First-principles data

At the r2SCAN level, LaNi2Al3 (Cmcm, orthorhombic) shows an average volume per atom of 17 Å³/atom. In experiments on it, the volume is 17.06 Å³/atom (diffraction).
At the r²SCAN+U level, Cs3NiO2(O2)2 (P-1, triclinic) shows an average volume per atom of 23 Å³/atom.
According to r²SCAN+rVV10, Tl2ZnSnTe4 (I-42m, tetragonal) has an average volume per atom of 32 Å³/atom.
According to r²SCAN+U, BaNi2V2O8 (R-3, rhombohedral) has an average volume per atom of 13 Å³/atom. When it is measured, the volume is 12.58 Å³/atom (diffraction).
At the r²SCAN+U level, 2H-CuFeO2 (P63/mmc) shows an average volume per atom of 11 Å³/atom. In experiments on it, the volume is 11.42 Å³/atom (diffraction).
At the LAK level, Li3AlP2 (P-4m2) shows an average volume per atom of 16 Å³/atom.
At the r²SCAN+rVV10 level, Tl2Te (R-3m, rhombohedral) shows an average volume per atom of 37 Å³/atom. In experiments on Tl2Te (C2/c), the volume is 32.68 Å³/atom (293 K, diffraction).
At the r²SCAN+rVV10 level, LiHS (Pmc21) shows an average volume per atom of 15 Å³/atom. When it is measured, the volume is 15.81 Å³/atom (diffraction).